Q: What does r2SCAN give for a (101̄1)-oriented surface of rhombohedral copper antimonide (Cu₂Sb₃) (R3̄c, No. 167) (5.6 Å thick)?
A: The calculated band gap is 0.00 eV.

Q: What does HSE06 give for tetragonal Mg₄ZrAg₅ intermetallic (P4/mmm, No. 123)?
A: The calculated band gap is 0.00 eV.

Task: estimate the HSE06 result for a (112̄0)-oriented surface of hexagonal Ti₄GaC₂As (P6̄m2, No. 187) (6.2 Å thick).
Answer: calculated band gap 0.00 eV

Q: What does PBE0@PBE give for a sheet of tetragonal bismuth chloride oxide (1L)?
A: The calculated band gap is 4.47 eV.
In experiments on bulk BiOCl (layered tetragonal, P4/nmm), the band gap is 3.3 eV (powder, diffuse reflectance).

Task: estimate the r2SCAN result for a (100)-oriented surface of tetragonal gadolinium copper silicide (GdCu₂Si₂) (I4/mmm, No. 139) (7.9 Å thick).
Answer: calculated band gap 0.00 eV

Q: What does PBEsol+DMFT give for monoclinic MnTe₂S₆ (C2/m, No. 12)?
A: The calculated band gap is 0.42 eV.

Q: What does HLE17 give for a (112̄0)-oriented surface of rhombohedral ordered Mg₀.₈Zn₀.₂Se (R3m, No. 160) (8.3 Å thick)?
A: The calculated band gap is 3.33 eV.

Task: estimate the HSE06 result for rhombohedral gold silicide (Au₆Si) (R3̄, No. 148).
Answer: calculated band gap 0.00 eV